formula & symmetry & method & result & lab value \\
\hline
Ga2 Ge1 Mn1 N4 & I$\bar{4}$2m, #121 & HSE06 & calculated minimum direct band gap 2.39 eV; calculated E$_g$ (with SOC) 2.37 eV & - \\
ZnWN2 & P63mc & HSE06 & calculated minimum direct band gap 1.89 eV; density ρ 10.97 g/cm³; energy above the convex hull of competing phases 5 meV/atom & - \\
BaSrGaTaO6 & F-43m & PBE0 & calculated minimum direct band gap 6.36 eV; calculated E$_g$ (with SOC) 6.27 eV; density ρ 7.50 g/cm³; energy above the convex hull of competing phases 10 meV/atom & - \\
Fe1 La2 O6 Rh1 & P2$_1$/c, #14 & r²SCAN & calculated minimum direct band gap 1.25 eV & - \\
Cl3 O3 Ta2 & Cmmm, #65 & HSE06 & calculated minimum direct band gap 0.87 eV; density ρ 4.34 g/cm³ & - \\
Al4 As7 Ga2 Li1 Sn1 & R3m, #160 & HSE06 & calculated minimum direct band gap 1.95 eV & - \\
Mg3PN & Pm-3m & HSE06 & calculated minimum direct band gap 2.50 eV & - \\
pyrite-type magnesium ditelluride & - & HSE06 & calculated minimum direct band gap 1.91 eV; density ρ 5.28 g/cm³; energy above the convex hull of competing phases -21 meV/atom & - \\
Bi2 Co3 Li1 Sn1 Zr3 & P3m1, #156 & r2SCAN+rVV10 & calculated minimum direct band gap 1.15 eV & - \\
Tl2GaAlTe4 & I-42m & r²SCAN & calculated minimum direct band gap 0.94 eV & - \\
As1 Ru1 Te1 & P2$_1$/c, #14 & HSE06 & calculated minimum direct band gap 1.15 eV & - \\
Hf1 Pt1 Ru1 Sb2 Zr1 & Pmm2, #25 & r²SCAN & calculated minimum direct band gap 1.41 eV & - \\
β′-molybdenum(VI) oxide & - & HSE06 & calculated minimum direct band gap 2.75 eV & MoO3 (orthorhombic alpha-MoO3, Pnma): smallest direct gap 3.2 eV (nanostructure, diffuse reflectance spectroscopy) \\
claudetite (arsenic(III) oxide) & - & HSE06 & calculated minimum direct band gap 5.23 eV & band gap 4.0 eV (monoclinic) \\
Ag2 Au1 Rh1 S4 & P2/m, #10 & HSE06 & calculated minimum direct band gap 1.60 eV; density ρ 6.66 g/cm³ & - \\
As3 La1 O6 & P4$_3$32, #212 & HSE06 & calculated minimum direct band gap 4.62 eV; calculated E$_g$ (with SOC) 4.60 eV; density ρ 4.46 g/cm³; energy above the convex hull of competing phases 135 meV/atom & - \\
Gd4Ti3O12 & P-1 & HSE06 & calculated minimum direct band gap 4.45 eV & - \\
Al1 As1 Ca1 O4 & Ccc2, #37 & HSE06 & calculated minimum direct band gap 4.61 eV; calculated E$_g$ (with SOC) 4.61 eV & - \\
KSr2Hg2V3O12 & I41/acd & HSE06 & calculated minimum direct band gap 3.55 eV & - \\
Fe1 Mn1 O3 & C2/m, #12 & r2SCAN+U & calculated minimum direct band gap 1.29 eV & - \\
cobalt sulfarsenide (CoAsS) & Pmn2$_1$, #31 & HSE06 & calculated minimum direct band gap 1.77 eV; calculated E$_g$ (with SOC) 0.77 eV & CoAsS (cobaltite, Pca21): band gap 0.5 eV \\
As4 Hg1 Si2 Zn1 & Pc, #7 & HSEsol & calculated minimum direct band gap 1.57 eV; calculated E$_g$ (with SOC) 1.48 eV; density ρ 5.82 g/cm³; energy above the convex hull of competing phases 9 meV/atom & - \\
Mn1 P5 Si1 & C2/m, #12 & HSE06 & calculated minimum direct band gap 1.10 eV & - \\
Ca5 Ga6 O14 & Cmc2$_1$, #36 & HSE06 & calculated minimum direct band gap 4.91 eV & - \\